Simulation summary

[MS1] PNBrCl (Cm), 2 + 2 superlattice: calculated band gap = 4.3 eV
[PBEsol] rhombohedral Nb2Cr3Co (R-3m): calculated band gap = 0.0 eV
[TM] tetragonal Pt6AgAu (P4/mmm), superlattice with 2/2 periodicity: density of states within about 0.4 eV of the Fermi level = 0.961 states/eV per atom
[r2SCAN] orthorhombic FeRuN4 (P21212), superlattice with 2/2 periodicity (remark: doubtful): formation energy = 0.3 eV/atom
[SevenNet-0 (machine-learned potential)] tetragonal Co4CuAg (P4/nmm), superlattice with 2/2 periodicity (remark: doubtful: it relaxed to a cell whose proportions differ from the given one's by over 8%): shear modulus (Hill average) = 57.71 GPa, Young's modulus (Hill average) = 154.4 GPa, Poisson's ratio (Hill average) = 0.338, longitudinal speed of sound in a polycrystal = 5.017 km/s, transverse speed of sound in a polycrystal = 2.485 km/s, elastic Debye temperature = 362.1 K
[HSE06+D3] SrH2S2, 2D form, two monolayers stacked with a 180° twist, hydrogen above sulfur: lattice constant a = 4.642 Å, height between the outermost atoms = 11.61 Å, spacing of the two layers' centres = 6.202 Å
[PBEsol] tetragonal Co4Ag2AlSn (P4/mmm), superlattice with 1/1 periodicity: volume = 13 Å³/atom
[RPA@r²SCAN] rhombohedral Sc2GeTe (R-3m): formation energy = -1.1 eV/atom
[PBEsol] tetragonal Bi2TaVO8 (I-4m2), superlattice with 1/1 periodicity: volume = 15 Å³/atom
[r²SCAN+rVV10] Sc2NiRuGa2 (Pmma), 2 + 2 superlattice: density of states within about 0.4 eV of the Fermi level = 0.715 states/eV per atom
[PET-OMat-S+D3(BJ) (machine-learned potential)] monoclinic AgCuAlGaSe2Te2 (C2), superlattice with 1/1 periodicity: bulk modulus = 56 GPa
[r²SCAN+D3(BJ)] MgSnSi2O6, 2D form (remark: doubtful): ionization energy = 4.8 eV
[r2SCAN] Pd3Pt3Cu4 (P2/c), 2 + 2 superlattice: mean distance from Pd to its 12 nearest neighbours = 2.737 Å, mean distance from Pt to its 12 nearest neighbours = 2.734 Å
[LDA] hcp aluminum: density of states within about 0.4 eV of the Fermi level = 0.420 states/eV per atom, shear modulus (Hill average) = 22.21 GPa, Young's modulus (Hill average) = 61.01 GPa, elastic constant C11 = 121.5 GPa, elastic constant C12 = 62.91 GPa, elastic constant C13 = 57.49 GPa; vs experimental value: Al (Fm-3m): shear modulus 25 GPa; Al (fcc, Fm-3m): Young's modulus 70 GPa
[vdW-DF2] hexagonal BaCuBi (P63/mmc) (remark: doubtful: it includes the strain energy of another functional's geometry): formation energy = -0.6 eV/atom
[BEEF-vdW] Co2ZrGe2 (I4/mmm) (remark: doubtful: it includes the strain energy of another functional's geometry): formation energy = -0.4 eV/atom
[HSE06] triclinic Cs2TeSeS4 (P1): volume = 35 Å³/atom
[r2SCAN] tetragonal Nd2MnReGe2 (P-4m2), superlattice with 1/1 periodicity (remark: doubtful: the cell isn't fully relaxed): net magnetic moment = 1.9 μB/atom
[HSE06] monoclinic SrCaCo4Ga4 (P2/c), superlattice with 2/2 periodicity: formation energy = 0.0 eV/atom
[PET-MAD-S 1.6 (machine-learned potential)] hexagonal tungsten(VI) oxide (P63): volume = 12 Å³/atom; vs experimental value: WO3 (P21/c): volume 13.22 Å³/atom (diffraction)
[PET-OMat-S (machine-learned potential)] rhombohedral SrNi2Ge (R-3m): elastic constant C44 = 14.54 GPa, Poisson's ratio (Hill average) = 0.308, longitudinal speed of sound in a polycrystal = 4.291 km/s, transverse speed of sound in a polycrystal = 2.258 km/s, elastic Debye temperature = 279.8 K
[HSE06] rhombohedral ZnHgAs2P2 (R3m), superlattice with 2/2 periodicity: density of states within about 0.4 eV of the Fermi level = 0.216 states/eV per atom
[MACE-MPA-0 (machine-learned potential)] trigonal LaZrCo2Ge2 (P-3m1): formation energy = -0.7 eV/atom
[PBEsol] rhombohedral NaInSe2 (R-3m): volume = 24 Å³/atom; vs experimental value: volume 23.79 Å³/atom (diffraction)